First-principles data

Compound & Space group & Case & Functional & Remark & Calculated band gap [eV] & measured \\
\hline
Ru6Al5P & Immm & (001) surface, 6.3 Å film & HSE12s & - & 0.00 & - \\
Ag2GeS2Se & #36 & (1 1 0)-oriented surface, thickness t = 18.0 Å & vdW-DF3-opt2 & - & 0.76 & - \\
ordered GeS0.25Se0.75 & #11 & 2D form, 1 monolayer & rVV10 & - & 1.33 & GeS0.25Se0.75 (alloy, Pnma): band gap = 1.27 eV (nanostructure, diffuse reflectance) \\
RhSc4Mg3 & #123 & (1 1 0)-oriented surface, thickness t = 6.9 Å & DFT (r2SCAN) & - & 0.00 & - \\
HgCdMgS3 & #44 & (0 1 0)-oriented surface, thickness t = 8.2 Å & r2SCAN+rVV10+SOC & - & 1.82 & - \\
Sn2Pb3S4Se & #107 & - & optB88-vdW & - & 0.16 & - \\
LuLaO3 & #156 & (11-20)-oriented surface, thickness t = 7.5 Å & HSE06@PBE & - & 4.33 & LuLaO3 (Pnma): optical gap = 5.6 eV (at an unstated temperature, on a single crystal) \\
RuCa2H6 & #225 & (1 1 1)-oriented surface, thickness t = 12.3 Å & hybrid DFT (HSE06) & - & 3.91 & - \\
Mg3Y2SiGe & #2 & - & hybrid DFT (HSE06) & - & 0.00 & - \\
Al4Ag3CuO8 & #166 & - & DD-PBE0 & - & 3.08 & - \\
Ti2ZrMoTe8 & P2/m & sheet, 1 layer & HISS & not the ground state & 0.00 & - \\
Nb6ON5 & #139 & - & PBEsol+DMFT & - & 0.00 & - \\
Cs2MgBr2Cl2 & I4/mmm & - & revPBE0 & - & 6.17 & - \\
Zn2BeTe3 & #44 & (1 0 0)-oriented surface, thickness t = 10.4 Å & HSE12 & - & 2.83 & - \\
VNb2HfC4 & #139 & - & hybrid DFT (HSE06) & - & 0.00 & - \\
Zn3Ni2Hf2 & #12 & (1 0 0)-oriented surface, thickness t = 8.2 Å & vdW-DF-C09 & - & 0.00 & - \\